Computed values

Na2FeO4 (sodium ferrate) [Cmcm, no. 63], magnesium substitutional on sodium (Mg_{Na}) (6-fold site), 8.33% Mg by DFT-LDA → total magnetic moment per cell 11 Bohr magnetons, largest on-site spin moment 1.257 Bohr magnetons
As4S3Se3 [Cm, no. 8], 2D form, 2 layers by DFT-LDA → theoretical minimum vertical band gap 0.833 eV
(100) TiVGe2Si2 surface [C2, no. 5], 4.2 Å film by r2SCAN meta-GGA → work function Φ 4.40 eV
orthorhombic nickel monosilicide [Pnma, no. 62] by DFT (PBEsol) → density of states at the Fermi energy 0.261 states/eV per atom
SiO2 (silica), (001)-oriented slab, about 9 Å thick, with Se for the outermost O by RPBE+D3 → IP 6.44 eV
(110) β-nickel monoaluminide surface, 10.2 Å film by r2SCAN meta-GGA → work function Φ 4.86 eV; vs measured: work function 4.81 eV (CsCl structure (B2), (110) face, photoemission low-energy cutoff)
Bi2SSeTe, 2D form by DFT (PBE) (remark: doubtful) → IP 5.86 eV
(001) Al2Cu surface [Immm, no. 71], 8.3 Å film by EAM (force field) → surface energy 1.11 J m-2
Ge3Si3N8 [R-3m], neutral Si vacancy (6-fold site), 28-atom cell by DFT (PBE) → total magnetic moment per cell 3.947 Bohr magnetons, largest on-site spin moment 0.366 Bohr magnetons
CrOCl [Pmmn], sheet, 1 layer by rVV10 → electron affinity (EA) 5.08 eV
(100) TiNbO4 surface [I-4m2, no. 119], 7.8 Å film by DFT (PBEsol) → net magnetization 0.00 μB per atom
(010) W2Mo surface [Fmmm, no. 69], 4.5 Å film by DFT (PBE) (remark: doubtful: it includes the strain energy of another functional's geometry) → surface energy 3.05 J m-2
Ga3Al2P5 [R3m], (11-20) surface, 5.8 Å film by DFT (PBE) → electron affinity (EA) 5.00 eV
SrHfBi6 [P4/mmm, no. 123] by PET-OMat-S (machine-learned potential) → bulk modulus B 48 GPa
HfZrTi4N6 [P-1, no. 2], neutral nitrogen-site vacancy (V_{N}) (next to 6 Ti), 24-atom cell by DFT (PBEsol) (remark: doubtful: it relaxed to a cell whose proportions differ from the given one's by over 8%) → electronic density of states near the Fermi level (within about 0.4 eV) 0.392 states/eV per atom
Sr2AlInSn2 [P63mc, no. 186] by LAK → theoretical bandgap 0.00 eV
Cd4Mg2S3Se3 [P-3m1] by revTPSS (remark: doubtful) → electronic density of states near the Fermi level (within about 0.4 eV) 0.055 states/eV per atom
Na2ClBr [R-3m], neutral Na-on-Br antisite, 28-atom cell by DFT-LDA → theoretical largest spacing between adjacent energy levels near the Fermi level 3.160 eV, theoretical occupied-unoccupied gap 1.398 eV
ScCd3 [P63/mmc, no. 194], lutetium substitutional on scandium (Lu_{Sc}), 1 in 6 by DFT (PBEsol) → length of lattice vector a 6.301 Å, c lattice constant 4.818 Å, average distance from the impurity site to the 12 nearest atoms 3.115 Å, change in average atomic volume 1.011 %
Cs2PbO3 [Cmcm, no. 63] by DFT (PBEsol) → ΔHf -1.29 eV per atom
(100) HfZr2N3 surface [P21/m, no. 11], 5.6 Å film by MACE-MPA-0 (machine-learned potential) → surface energy 2.35 J m-2
CdI2, sheet, under +1% of biaxial strain in its plane by r2SCAN meta-GGA → IP 6.65 eV
(11-20) KHgAs surface [P63/mmc, no. 194], 9.0 Å film by r2SCAN meta-GGA → theoretical bandgap 1.05 eV; vs measured: bulk KHgAs (P63/mmc): band gap 0.14 eV (single crystal, thermal activation fit of resistivity)
(100) AgCuNiSn surface [Pmn21, no. 31], 8.9 Å film by PET-OMat-S (machine-learned potential) (remark: doubtful) → surface energy 0.79 J m-2